First-principles data

Q: What does GGA-PBEsol give for Ruddlesden–Popper Li2SrNb2O7 in I4/mmm, No. 139 (biaxially strained by -0.5% in the (001) plane)?
A: The volume is 11.6 Å³ per atom.
When unstrained Li2SrNb2O7 (I4/mmm) is measured, the volume is 11.76 Å³/atom (diffraction).

Q: What does r2SCAN+D3(BJ) give for trigonal LuHBrI in P-3m1, No. 164?
A: The volume is 23.2 Å³ per atom.

Task: estimate the GAM result for rhombohedral FeAu in R-3m, No. 166.
Answer: volume 16.0 Å³ per atom

Task: estimate the HSE result for tetragonal Cs2ScI5 in P4/mmm, No. 123.
Answer: volume 51.8 Å³ per atom

Q: What does GGA-PBEsol give for orthorhombic Mo2RhNi in Pmmn, No. 59?
A: The volume is 13.5 Å³ per atom.

Task: estimate the vdW-DF-cx result for cubic SrSnS3 in Pm-3m, No. 221 (external pressure of 12 GPa).
Answer: volume 22.2 Å³ per atom

Q: What does r²SCAN give for orthorhombic Cr3B4 in Immm, No. 71?
A: The volume is 7.9 Å³ per atom.
Measurements on it find a volume of 8.20 Å³/atom (diffraction).

Q: What does SOGGA11 give for monoclinic Au8Zn2Tl in C2/m, No. 12?
A: The volume is 18.2 Å³ per atom.

Task: estimate the PET-OMAD-S (machine-learned potential) result for orthorhombic HfRh5 in Cmmm, No. 65 (biaxially strained by +0.5% in the (001) plane).
Answer: volume 14.4 Å³ per atom

Task: estimate the r2SCAN+D3(BJ) result for 4H(a)-tantalum(IV) selenide.
Answer: volume 22.1 Å³ per atom
Experimentally, TaSe2 (P63/mmc) has a volume of 21.67 Å³/atom (diffraction).

Task: estimate the DFT-LDA result for cubic yttrium hexaboride in Pm-3m, No. 221.
Answer: volume 9.4 Å³ per atom

Task: estimate the MACE-MPA-0 (machine-learned potential) result for orthorhombic Hf2SiNi4Ge4 in Immm, No. 71.
Answer: volume 15.0 Å³ per atom

Q: What does r2SCAN+SOC give for tetragonal Ba4Al in I4/m, No. 87?
A: The volume is 52.6 Å³ per atom.

Task: estimate the GGA-PBEsol result for cubic YPd2Bi in Pm-3m, No. 221.
Answer: volume 20.6 Å³ per atom

Task: estimate the r2SCAN+D3(BJ) result for monoclinic C4H8N2S2 in C2/c, No. 15 (external pressure of 6 GPa).
Answer: volume 7.6 Å³ per atom
In experiments on C4H8N2S2 (C2/c) at ambient pressure, the volume is 9.57 Å³/atom (273 K, diffraction).

Task: estimate the r²SCAN result for tetragonal Lu2MoO6 in I-42m, No. 121.
Answer: volume 13.6 Å³ per atom

Task: estimate the PET-OMat-S (machine-learned potential) result for monoclinic Ag2Al2STe3 in Pc, No. 7 (P1 site ordering, fraction of unlike pairs = 42%).
Answer: volume 28.8 Å³ per atom

Q: What does SevenNet-0 (machine-learned potential) give for CdGd3O in R-3m?
A: The volume is 22.9 Å³ per atom.

Task: estimate the GGA-PBEsol result for rhombohedral cadmium metagermanate in R-3c, No. 167 (external pressure of 20 GPa).
Answer: volume 9.6 Å³ per atom
Experimentally, CdGeO3 (C2/c) at ambient pressure has a volume of 12.98 Å³/atom (diffraction).

Q: What does r²SCAN give for Ag12CuIn3 in P4/mmm (-2.4% uniaxial strain along [110])?
A: The volume is 17.6 Å³ per atom.

Task: estimate the WC result for TiPtNi2Si4 in Pm (-1% uniaxial strain along [001]).
Answer: volume 13.7 Å³ per atom

Q: What does GGA-PBEsol give for tetragonal Ba4Bi2S in I4/mmm, No. 139 (external pressure of 3 GPa)?
A: The volume is 39.6 Å³ per atom.

Q: What does HSE give for hexagonal BaHSeBr in P63mc, No. 186?
A: The volume is 31.5 Å³ per atom.

Task: estimate the MACE-MPA-0 (machine-learned potential) result for normal spinel magnesium aluminium oxide (uniaxial [111] strain of +1.5%).
Answer: volume 9.8 Å³ per atom
When unstrained MgAl2O4 (Fd-3m) is measured, the volume is 9.42 Å³/atom (diffraction).